r2SCANh predicts that La5Ge3 in No. 193 has a formation energy from the elements of -0.9 eV/atom.
HSEsol gives Cs2HfF6 in No. 164 a formation energy from the elements of -3.6 eV/atom.
DD-r2SCANH with spin-orbit coupling predicts that rhombohedral CsGeBr3 in No. 160 (r2SCAN+rVV10 optimized structure) has a calculated E_gap of 2.0 eV.
vdW-DF3-opt2 gives HoPt3 in Pm-3m an a of 4.077 Å. Measurements on it find a = 4.058 Å (diffraction).
BLYP gives rock-salt NaBr in Fm-3m a total (electronic + ionic) dielectric constant of 8. Experimentally, NaBr (Fm-3m) has a static permittivity of 6.3957 (NaCl structure, single crystal, 300 K, at 1 kHz).
r2SCAN0 predicts that beta-BeI2 has a calculated minimum vertical gap between the valence and conduction bands of 6.12 eV.
MS2 predicts that MgCr2O4 in No. 227 (remark: in its own antiferromagnetic order) has a magnetic moment of 0.0 μB/atom.
DFT-r2SCAN gives rock-salt CaSe in Fm-3m a cohesive energy (Ec) of 4.63 eV/atom. Measurements on it find a cohesive energy of 776 kJ/mol (heats of formation).
HSEsol predicts that Cs2Sb in No. 62 has an a of 16.124 Å, a lattice parameter b of 6.340 Å and a unit-cell edge length c of 11.005 Å. Experimentally, it has a = 15.985, b = 6.319, c = 10.995 Å (diffraction, on the paper's own axes).
HSE06+D3 gives Na2CdGe2Se6 in No. 9 a formation energy from the elements of -0.7 eV/atom.
revPBE predicts that α-CdSO4 in No. 31 has a volume of 14 A^3/atom. In experiments on CdSO4 (Pmn21), the volume is 12.12 Å³/atom (diffraction).
B3LYP predicts that B27 TiSi has a volume of 15 A^3/atom.
PBE+D3 predicts that LaNiC2 in No. 38 has a volume of 14 A^3/atom.
DFT-HSE06 predicts that alpha-Rh2O3 has a calculated E_gap of 2.5 eV. In experiments on Rh2O3 (R-3c), the band gap is 1.4 eV (I).
B3LYP predicts that dhcp La in No. 194 has a c33 of 50.1 GPa, a c44 of 12.4 GPa and a c66 of 13.5 GPa.
BLYP gives mullite-type BiMn2O5 (remark: in its own antiferromagnetic order) a magnetic moment of 0.0 μB/atom.